Calculated properties

| formula | symmetry | case | theory | remark | calculated energy band gap [eV] | measured |
|---|---|---|---|---|---|---|
| Mg₃Hg₂S₃Te₂ | I-4m2, no. 119 | - | GGA-PBEsol | - | 0.45 | - |
| Mg₂MoInO₆ | R3, no. 146 | +2% biaxial strain in the (0001) plane, other dimensions held | PBEsol+U | - | 0.00 | - |
| Cu₆SiGe | Pmm2, no. 25 | -3% uniaxial strain along [100] | r2SCAN meta-GGA | - | 0.00 | - |
| Al₃NiPt | P3m1, no. 156 | - | PBEsol+DMFT | - | 0.00 | - |
| HfV₂C₂ | Immm, no. 71 | - | MS-B86bl | - | 0.00 | - |
| MgPbZn₂Se₂S₂ | Cm, no. 8 | on the lattice of MgHgZn2Se2S2 | r2SCAN meta-GGA | - | 1.17 | - |
| MgHg₃Se₄ | Pmm2, no. 25 | - | r2SCAN meta-GGA | doubtful: the gap is so narrow that the bands may be crossed or inverted | 0.14 | - |
| Zr₂Mn₆B | Fm-3m, no. 225 | spins parallel | HSE06 hybrid DFT | - | 0.00 | - |
| Si₂H₇NS | Cc, no. 9 | -0.75% biaxial strain in the (001) plane | r2SCAN+rVV10 | doubtful: the cells may differ in a second way, such as a distortion that only some of them made, so their differences needn't come from the stated change | 3.25 | - |
| orthorhombic cadmium metatitanate | Pnma, no. 62 | +1.6% uniaxial strain along [001] | GW (G0W0 from PBE) | - | 3.54 | unstrained CdTiO3 (Pnma): band gap = 2.8 eV (powder, diffuse reflectance) |
| tetragonal silver gallium disulfide | - | +3.6% biaxial strain in the (100) plane, other dimensions held | r2SCAN0 | - | 2.98 | unstrained AgGaS2 (I-42d): band gap = 2.75 eV (298 K) |
| C4H10Cl2N10Zn | C2/c | at 12 GPa | HSE06 hybrid DFT | - | 5.62 | - |
| InAlPAs | Pmm2, no. 25 | - | QSGW | - | 2.13 | - |
| ZnSiCl₆ | R-3, no. 148 | - | DFT-LDA | - | 2.20 | - |
| Ti₄NbW₃Cu₄ | P-1, no. 2 | at 5 GPa | HSE06 hybrid DFT | - | 0.00 | - |
| Ba₂Ca₂Au₄BiSb₃ | Cm, no. 8 | - | optB88-vdW | - | 0.00 | - |
| MoRh₂ | I4/mmm, no. 139 | - | r2SCAN+rVV10 | - | 0.00 | MoRh2 (ε, hexagonal, P63/mmc): band gap = 0 eV (a metal, no gap) |
| Ca3CuN2O | P4/mmm | +3% uniaxial strain along [001] | HSE12s | - | 0.00 | - |
| PtRu₈ | I4/mmm, no. 139 | - | r2SCAN meta-GGA | - | 0.00 | - |
| magnesium metasilicate post-perovskite | - | -1.2% uniaxial strain along [100] | DD-RSH-CAM | - | 9.21 | unstrained MgSiO3 (enstatite, Pbca): band gap = 8.8 eV (300 K, normal-incidence specular reflectance) |
| paratellurite (tellurium(IV) oxide) | - | -2% uniaxial strain along [001] | DD-r2SCANH | - | 4.62 | unstrained TeO2 (α, P41212): optical gap = 3.75 eV |
| Fe2CoB2 | Immm | at 5 GPa | PBEsol+DMFT | - | 0.00 | - |
| HfV3O6 | R-3 | - | HSE06 hybrid DFT | doubtful: a missing or small moment may come from starting with too little spin, or none | 2.20 | - |
| SnSb₂O₆ | C2/c, no. 15 | - | HSE06 hybrid DFT | - | 0.33 | - |
| In₂Ga₃N₅ | R3m, no. 160 | - | GGA-PBEsol | - | 0.17 | In2Ga3N5 (alloy, P63mc): band gap = 2.05 eV (film, optical transmission) |
| Mo₅Ge₃ | I4/mcm, no. 140 | -1.5% uniaxial strain along [001] | HSE06 hybrid DFT | - | 0.00 | unstrained Mo5Ge3 (I4/mcm): band gap = 0 eV (metallic, no gap) |
| Mg₃Y₃AgCuZn | P-6, no. 174 | - | optB88-vdW | - | 0.00 | - |
| Ba4CoNi3Ga8 | Cm | - | HSEsol | - | 0.00 | - |
| Rh₂Cu₃Pt₃ | C222, no. 21 | - | OFR2 | - | 0.00 | - |
| chalcopyrite silver indium disulfide | - | +0.75% biaxial strain in the (001) plane | HSE06 hybrid DFT | - | 1.55 | unstrained AgInS2 (chalcopyrite, I-42d): band gap = 1.91 eV (300 K, direct, photoconductivity) |
| IrAl₂ | Fm-3m, no. 225 | +1% uniaxial strain along [111] | HSE06 hybrid DFT | - | 0.00 | - |
| Al₄BAs₄Sb | R3m, no. 160 | - | v2-sregTM | - | 0.00 | - |